Computed values

Task: estimate the DFT (r2SCAN) result for a (110)-oriented surface of VAu₄ (space group I4/m, #87).
Answer: surface energy 1.22 J/m²

Q: What does r2SCAN+rVV10 give for RaAgSb (space group P6₃/mmc, #194)?
A: The formation energy is -0.83 eV per atom.

Task: estimate the r2SCAN+rVV10 result for ScCd2Sn (space group P4/mmm).
Answer: shear modulus 42 GPa and Young's modulus 105 GPa

Q: What does DFT (r2SCAN) give for the (103) surface of TlZr2O2 (space group I4/mmm)?
A: The work function is 3.83 eV.

Q: What does DFT (r2SCAN) give for VMn₄FeC₂ (space group P1̄, #2)?
A: The shear modulus is 70 GPa and the Young's modulus is 174 GPa.

Task: estimate the PBEsol+DMFT at 600 K with U = 6.5 eV and a fixed double counting, paramagnetic result for Cu6NiAl7Te14 (space group P-4m2) (u: 6.5, double counting: fixed, bands: pbesol, kelvin: 600).
Answer: paramagnet's gap by DMFT 0.3 eV, paramagnet's largest lasting local moment along one axis by DMFT 0.84 μB and largest instantaneous local moment along one axis by DMFT 1.02 μB

Task: estimate the r2SCAN+U result for BiMnTeO6 (space group P21/c).
Answer: largest atomic moment 3.32 μB, magnetisation 0.00 T and lead of parallel spins over the best other order -1 meV per magnetic atom

Task: estimate the PBEsol+DMFT at 600 K with a fixed double counting, paramagnetic result for TcFe₂P (space group I4̄, #82) (double counting: fixed, bands: pbesol, kelvin: 600).
Answer: paramagnet's gap by DMFT 0.0 eV, mass enhancement by DMFT 2.46, electronic heat capacity coefficient γ by DMFT, per formula unit 34.6 mJ/(mol K²), paramagnet's largest lasting local moment along one axis by DMFT 1.16 μB and largest instantaneous local moment along one axis by DMFT 2.02 μB

Q: What does DFT (r2SCAN) give for indium monoselenide (space group C2/m, #12)?
A: The electronic permittivity by r2SCAN is 6.42.
Experiment gives InSe (layered, R3m) an electronic permittivity of 7.34 (in the basal plane, reflectivity).

Task: estimate the DFT (r2SCAN) result for LiHfPtGa (space group F4̄3m, #216).
Answer: volume 15.4 Å³ per atom

Q: What does r2SCAN+rVV10 give for La3ZrS5 (space group C2/m) (no spin)?
A: The computed band gap is 0.00 eV.

Task: estimate the r2SCAN+rVV10 result for MoO2F2 (space group P63).
Answer: shear modulus 13 GPa and Young's modulus 31 GPa

Task: estimate the r2SCAN+rVV10 result for ZnGa₂SiS₆ (space group P2, #3).
Answer: volume 20.8 Å³ per atom

Q: What does r2SCAN+U give for Ra₃Fe₄O₉ (space group Im3̄, #204)?
A: The shear modulus is 29 GPa and the Young's modulus is 78 GPa.

Q: What does DFT (r2SCAN) give for Ba2MoSnAs4 (space group P21/m)?
A: The volume is 30.7 Å³ per atom.

Q: What does DFT (r2SCAN) give for a (010)-oriented surface of Ca₃GeS₂ (space group Cmcm, #63)?
A: The work function is 1.99 eV.